Calculated properties

PET-MAD-S 1.6 (machine-learned potential) predicts that TiMoN2 in C2/m has an enthalpy of formation of -1.15 eV/atom. PBE predicts that BaSrIn6 in Fm-3m has a volume of 30.2 Å³ per atom. PET-OMAD-S+D3(BJ) (machine-learned potential) gives C2 Ge1 Si1 in R3m (3 GPa) a volume of 11.3 Å³ per atom. GFN1-xTB (tight binding) gives C3 Ge4 Sn1 in P3m1 a mean density of states in a window of roughly ±0.2 eV centred on E<sub>F</sub> of 0.132 states/eV per atom, a Hill-averaged shear modulus G<sub>H</sub> of 43.78 GPa, a Young's modulus E in the Hill approximation of 115.7 GPa, an elastic constant C<sub>11</sub> of 161.7 GPa, an elastic constant C<sub>12</sub> of 71.04 GPa and an elastic constant C<sub>13</sub> of 68.45 GPa. LDA gives O5 Sn1 W1 in I4mm (12 GPa) a volume of 16.2 Å³ per atom. WC gives InBPSb in Pmm2 a mean density of states in a window of roughly ±0.2 eV centred on E<sub>F</sub> of 0.437 states/eV per atom and an average Fermi velocity of 6.919 10⁵ m/s. LDA gives gamma-titanium monohydride in P4<sub>2</sub>/mmc (10 GPa) a mean density of states in a window of roughly ±0.2 eV centred on E<sub>F</sub> of 0.561 states/eV per atom and an average Fermi velocity of 2.701 10⁵ m/s. r²SCAN gives ZrSi3Ge4 in Pmm2 a volume of 23.4 Å³ per atom. SevenNet-0 (machine-learned potential) predicts that O8 Si3 Zr1 in Fmm2 has an enthalpy of formation of -2.90 eV/atom. PET-MAD-S 1.6 (machine-learned potential) gives Al1 Ba1 Pb1 in P-6m2 an elastic constant C<sub>44</sub> of 24.36 GPa, a VRH Poisson's ratio of 0.225, a longitudinal wave speed c<sub>L</sub> in a polycrystal of 3.353 km s⁻¹, a S-wave velocity of the polycrystalline material of 1.998 km s⁻¹ and a Debye temperature (elastic) of 203.7 K. optB88-vdW gives O6 Pb2 Ti1 Zr1 in Pmm2 an enthalpy of formation of -2.74 eV/atom. PBE predicts that Al3Sb2P in I-4m2 has an elastic constant C<sub>33</sub> of 86.51 GPa and an elastic constant C<sub>44</sub> of 40.86 GPa. PBE+U gives GeV4O7 in P63 a volume of 11.5 Å³ per atom. PBE gives 51R-silicon carbide (-0.8% isotropic strain within the (0001) plane) a unit-cell parameter a of 3.070 Å, a cell length c of 129.3 Å, a D<sub>calc</sub> of 3.218 g/cm3, an avg. NN distance r<sub>NN</sub> of 1.883 Å, a shortest Si nearest-neighbour distance of 1.882 Å and a maximum first-shell bond length around silicon of 1.902 Å. Experiment gives unstrained SiC (51R, R3m) a = 3.08, c = 129 Å and a density of 3.218 g/cm³ (300 K). rSCAN predicts that Pt1 Sn4 in Ccce (+1.5% isotropic strain within the (001) plane) has a volume of 24.3 Å³ per atom. Experiment gives unstrained Pt1 Sn4 (Ccce) a volume of 23.39 Å³/atom (diffraction). revPBE+D3(BJ) predicts that F6 Na1 Pb2 Rb1 in P4/mmm has a conduction-band effective mass of 0.43 m₀. LDA (VWN) predicts that MoN (molybdenum mononitride) in P6<sub>3</sub>/mmc (-2.4% isotropic strain within the (0001) plane) has a mean density of states in a window of roughly ±0.2 eV centred on E<sub>F</sub> of 0.368 states/eV per atom. r²SCAN predicts that Br1 Mn2 P1 in Cm (under uniaxial strain of +2% in the [100] direction) has a mean density of states in a window of roughly ±0.4 eV centred on E<sub>F</sub> of 0.207 states/eV per atom and a largest atomic spin magnetic moment of 3.980 Bohr magnetons. PBEsol predicts that Co1 Ru1 in P3m1 (-1% isotropic strain within the (0001) plane) has a calculated energy gap of 0.00 eV. PBEsol predicts that Chevrel-phase LiMo<sub>6</sub>Se<sub>8</sub> (under uniaxial strain of +1% in the [1-100] direction) (remark: doubtful: the cell may not be fully relaxed) has a shortest Li nearest-neighbour distance of 2.508 Å and a maximum first-shell bond length around lithium of 2.508 Å. PBEsol predicts that Al3 Cu1 Ir1 Mo3 in P3m1 (-1% isotropic strain within the (0001) plane) has a mean density of states in a window of roughly ±0.2 eV centred on E<sub>F</sub> of 0.552 states/eV per atom, an E<sub>strained</sub> − E<sub>unstrained</sub> of 3.448 meV atom⁻¹ and an average in-plane stress (tensile positive) of -3.563 GPa. PBEsol gives NbWSi4 in Cmmm a volume of 13.9 Å³ per atom. MEAM (force field) predicts that Li1 Mg2 in P-3m1 has an elastic constant C<sub>44</sub> of 6.77 GPa. optB88-vdW predicts that Na4Mn4PAs3 in Pmm2 (spins alternating (100) planes) (remark: doubtful: it includes the strain energy of another functional's geometry) has an energy difference ΔE with respect to the ferromagnetically initialised state of -243.2 meV per Mn atom. AM05 gives Mo1 Ru2 Ti1 in P4/mmm a mean density of states in a window of roughly ±0.2 eV centred on E<sub>F</sub> of 0.744 states/eV per atom and an average Fermi velocity of 4.404 10⁵ m/s. LDA gives HfZrO<sub>4</sub> (HZO) in P-4m2 a volume of 10.7 Å³ per atom. PBEsol predicts that a 2D form of C1 Ge2 O2 (both in-plane lattice constants changed by -1.5%) (remark: without LO-TO splitting) has a highest optical phonon frequency at Γ of 845 cm-1. PBEsol predicts that B32 LiZn has an elastic constant C<sub>44</sub> of 52.37 GPa, a T<sub>m</sub> of 717.4 K, a VRH Poisson's ratio of 0.242, a longitudinal wave speed c<sub>L</sub> in a polycrystal of 4.542 km s⁻¹, a S-wave velocity of the polycrystalline material of 2.650 km s⁻¹ and a Debye temperature (elastic) of 363.9 K. MACE-MPA-0 (machine-learned potential) predicts that Co5 Ir1 W2 in Amm2 has a Hill-averaged shear modulus G<sub>H</sub> of 148.4 GPa, a Young's modulus E in the Hill approximation of 380.6 GPa, a VRH Poisson's ratio of 0.282, a longitudinal wave speed c<sub>L</sub> in a polycrystal of 5.800 km s⁻¹, a S-wave velocity of the polycrystalline material of 3.195 km s⁻¹ and a Debye temperature (elastic) of 460.5 K. rigid-ion Morse (force field) gives Mg3 O5 Zn2 in R-3m (under uniaxial strain of +1.5% in the [0001] direction) a volume of 9.4 Å³ per atom. PBE gives PdNiAg2 in Pmmm (spins alternating (001) planes) a net spin moment of 0.00 μB per atom. r²SCAN gives a 2D form of As3 Bi1 Se3 Te3 a harmonic mean of the directional hole effective masses of 0.368 m₀.